Computed values

At the mBEEF level, α-Bi (-0.8% biaxial strain in the (11-20) plane) shows a density of states within about 0.2 eV of the Fermi energy of 0.076 states/eV per atom, an elastic strain energy of 0.933 meV atom⁻¹ and a half-trace of the in-plane stress tensor (compression negative) of -0.495 GPa. According to HSE06 hybrid DFT, InCoMn₂ [P4mm] (remark: doubtful: it relaxed to a cell whose proportions differ from the given one's by over 8%) has a min. optical phonon freq. at Γ (imag. as negative) of 111.7 cm-1. According to GFN1-xTB (tight binding), ordered Ge₀.₇₅Sn₀.₂₅C [Pm] (remark: without LO-TO splitting) has a highest phonon wavenumber at q = 0 (without LO–TO splitting) of 1151 cm-1. According to DFT (PBEsol), Ga₄Ir₂Sc [R3̄m] has a min. optical phonon freq. at Γ (imag. as negative) of 70.76 cm-1, a phonon-limited basal-plane resistivity at 300 K of 18.03 micro-ohm cm, a c-axis resistivity due to electron-phonon scattering at 300 K of 45.33 micro-ohm cm, a λ of 0.621 and a 300 K electron mean free path of 5.175 nm. According to DFT-LDA, AlCu₃NbTi [Amm2] (on the lattice of TiNbRu3Al) has a density of states within about 0.2 eV of the Fermi energy of 0.955 states/eV per atom. According to HSE06 hybrid DFT, RhRbSe₂ [R3̄m] (on the lattice of CsRhSe2) has a calculated band gap Eg of 1.75 eV. According to MACE-MPA-0 (machine-learned potential), ZnAlPO [Pca21] has a Debye temperature from elastic wave velocities of 411.4 K. At the PET-OMAD-S (machine-learned potential) level, Zr2InZn [P4/mmm] (remark: without LO-TO splitting) shows a highest phonon wavenumber at q = 0 (without LO–TO splitting) of 206 cm-1. At the r2SCAN meta-GGA level, Zn₃Pt₂Ba [P6/mmm] shows an intrinsic resistivity at 300 K of 18.0 micro-ohm cm. Experiment gives unstrained SiS2 (bulk chain structure of edge-sharing tetrahedra, Ibam) a highest zone-centre phonon of 630 cm⁻¹ (Raman). At the rVV10 level, CdI2-type SiS₂ (+0.5% uniaxial strain along [11-20]) (remark: without LO-TO splitting) shows a highest phonon wavenumber at q = 0 (without LO–TO splitting) of 540 cm-1. According to PET-OMat-S (machine-learned potential), In₄CdP₄Se [R3m] has a ΔEf of -0.30 eV/atom. At the PET-OMAD-S (machine-learned potential) level, LaPt2Sn [R-3m] shows a Hill shear modulus of 29.00 GPa, an E_VRH of 79.33 GPa, an elastic stiffness c11 of 169.2 GPa, an elastic stiffness c12 of 92.24 GPa, an elastic stiffness c13 of 70.02 GPa and an elastic stiffness c33 of 119.1 GPa. At the DFT (PBEsol) level, Ag₂PdLiZr₈ [I4/mmm] shows a density of states within about 0.4 eV of the Fermi energy of 0.745 states/eV per atom. At the HSE06 hybrid DFT level, SrCdCu4O6 [Pmm2] shows a calculated band gap Eg of 0.00 eV. At the r²SCAN+D4 level, ZnBe₃Se₄ [P4̄3m] (+0.5% biaxial strain in the (110) plane) shows an elastic strain energy of 0.474 meV atom⁻¹ and a half-trace of the in-plane stress tensor (compression negative) of 0.809 GPa. At the PET-OMat-S+D3(BJ) (machine-learned potential) level, W2SnS3Se3 [Cm] (remark: without LO-TO splitting) shows a highest phonon wavenumber at q = 0 (without LO–TO splitting) of 353 cm-1. According to r2SCAN meta-GGA, Pd₉Fe₂Hf [P3̄m1] (remark: not the ground state) has a density of states within about 0.4 eV of the Fermi energy of 0.619 states/eV per atom, an electron spin polarization in an energy window around EF of -30.90 %, a highest Γ-point phonon frequency of the simulation cell of 229.0 cm-1, a largest atomic spin magnetic moment of 3.666 Bohr magnetons and a mixing energy relative to FePd₃ and HfPd₃ in the Pm3̄m structure of 9.649 meV atom⁻¹. At the PET-OMAD-S (machine-learned potential) level, SnSrC [P4/nmm] shows an elastic stiffness c44 of 31.20 GPa, a Voigt-Reuss-Hill Poisson ratio ν_VRH of 0.220, a longitudinal wave velocity of the polycrystalline aggregate of 4.130 km/s, a shear sound speed (polycrystalline) of 2.474 km/s and a Debye temperature from elastic wave velocities of 288.3 K. Experiment gives unstrained CdS (sphalerite, F-43m) a band gap of 2.42 eV (298 K). According to HSE06 hybrid DFT, zinc-blende CdS [F4̄3m] (+0.8% uniaxial strain along [111]) has a calculated direct gap Eg,dir of 1.778 eV. According to PET-OMAD-S (machine-learned potential), Ir₅Re [Cmmm] (+3% biaxial strain in the (001) plane, other dimensions held) has an elastic strain energy of 59.53 meV atom⁻¹ and a half-trace of the in-plane stress tensor (compression negative) of 21.26 GPa. At the r2SCAN meta-GGA level, Rb2ZrCl6 [P-3m1] shows a low-frequency dielectric constant of 8.5. At the LDA (VWN) level, Ni₂Rh₃TiHf₂B [Amm2] (remark: doubtful: it includes the strain energy of another functional's geometry) shows a mixing energy relative to Hf₃Rh₃Ni₂B and Ti₃Rh₃Ni₂B in the P6̄2m structure of 13.46 meV atom⁻¹. At the HSE06 hybrid DFT level, KAgTe [P-62m] (remark: doubtful) shows a calculated band gap Eg of 0.30 eV. At the RPA@PBEsol level, Fe₅V₃ [R32] (remark: doubtful: it includes the strain energy of another functional's geometry) shows a ΔEf of -0.08 eV/atom.